Simulation summary

When Si substituting for N (site 1 of 3) in Sc4InN5 (space group R-3m) (20% Si) is calculated with PBEsol, the unit-cell parameter a is 3.208 Å, the unit cell dimension c is 43.44 Å, the ⟨d⟩ from the doped site to its 6 NNs is 2.812 Å and the relative change in mean atomic volume is 12.53 %. When Bi replacing Sn (Bi<sub>Sn</sub>) in Ge1 Si2 Sn1 (space group P3m1) (1/9 substitution) is calculated with PBEsol, the unit-cell parameter a is 4.078 Å, the unit cell dimension c is 6.740 Å, the ⟨d⟩ from the doped site to its 4 NNs is 2.677 Å and the relative change in mean atomic volume is 0.850 %. When Cd8S4Se3Te (space group Pm) is calculated with PBE, the unit-cell parameter a is 7.480 Å, the b is 4.322 Å, the unit cell dimension c is 14.35 Å, the crystallographic density D<sub>x</sub> is 5.060 g/cc, the mean nearest-neighbour distance is 2.610 Å and the angle β between the conventional lattice vectors a and c is 100.1 degrees. When Ge1 Mg3 P6 Si2 (space group P31m) is calculated with r²SCAN, the unit-cell parameter a is 6.736 Å, the unit cell dimension c is 6.611 Å, the crystallographic density D<sub>x</sub> is 2.477 g/cc, the mean nearest-neighbour distance is 2.283 Å and the mean interatomic distance between magnesium and its 4 nearest neighbouring atoms is 2.465 Å. When Ge substituting for Al in delafossite CuAlO2 (space group R-3m) (under +0.8% of biaxial strain in the (0001) plane, 1 in 7) is calculated with PBEsol, the unit-cell parameter a is 2.874 Å, the unit cell dimension c is 17.16 Å, the ⟨d⟩ from the doped site to its 6 NNs is 1.946 Å and the relative change in mean atomic volume is 1.622 %. When Bi substituting for Si (site 1 of 5) in GeSi5C5Sn (space group P3m1) (1 in 20) is calculated with PBE, the unit-cell parameter a is 3.286 Å, the unit cell dimension c is 16.97 Å, the ⟨d⟩ from the doped site to its 4 NNs is 2.257 Å and the relative change in mean atomic volume is 2.934 %. We ran r²SCAN on Cu7 In1 O4 (space group C2/m) and found that its unit-cell parameter a is 6.352 Å, its b is 5.981 Å and its unit cell dimension c is 9.123 Å. When Zn replacing Al (Zn<sub>Al</sub>) in beta-LiAl (Zn doping level: 3.12%) is calculated with r²SCAN, the unit-cell parameter a is 6.315 Å, the ⟨d⟩ from the doped site to its 8 NNs is 2.661 Å and the relative change in mean atomic volume is -0.647 %. When Al replacing Ge (Al<sub>Ge</sub>) (4-fold site) in Ge5 N8 Si1 (space group F-43m) (1/10 substitution) is calculated with PBEsol, the unit-cell parameter a is 8.159 Å, the ⟨d⟩ from the doped site to its 4 NNs is 1.890 Å and the relative change in mean atomic volume is 0.287 %. We ran PBEsol on N3 Nb1 Ti1 Zr1 (space group Imm2) and found that its unit-cell parameter a is 3.094 Å, its b is 4.388 Å and its unit cell dimension c is 9.327 Å. When Cd2SnO4 (Fd-3m) is measured, a = 9.206 Å (cubic spinel). We ran PBEsol on Cd2SnO4 (space group Fd-3m) and found that its unit-cell parameter a is 9.201 Å, its crystallographic density D<sub>x</sub> is 6.950 g/cc, its mean nearest-neighbour distance is 2.078 Å and its mean interatomic distance between tin and its 4 nearest neighbouring atoms is 1.988 Å. We ran PBE+D3(BJ) on S1 Sb6 Te8 (space group P-1) and found that its unit-cell parameter a is 4.224 Å, its b is 10.18 Å and its unit cell dimension c is 11.17 Å. When N2 Si1 Zn1 (space group R3m) (with -1.2% equibiaxial strain parallel to (0001) in the ordered crystal's frame) is calculated with PBEsol, the unit-cell parameter a is 3.022 Å and the unit cell dimension c is 15.59 Å. We ran PBEsol on Nb6AlAs (space group Pm-3) and found that its unit-cell parameter a is 5.111 Å. Experiment gives BaPtSi (P213) a = 6.624 Å (single crystal, 293 K, single-crystal X-ray diffraction). When BaPtSi (space group P213) is calculated with PBE, the unit-cell parameter a is 6.706 Å. When Tl2SnCl6 (space group I4/mmm) is calculated with r²SCAN, the unit-cell parameter a is 7.086 Å, the unit cell dimension c is 10.02 Å, the crystallographic density D<sub>x</sub> is 4.884 g/cc, the mean nearest-neighbour distance is 2.688 Å and the mean interatomic distance between thallium and its 12 nearest neighbouring atoms is 3.544 Å.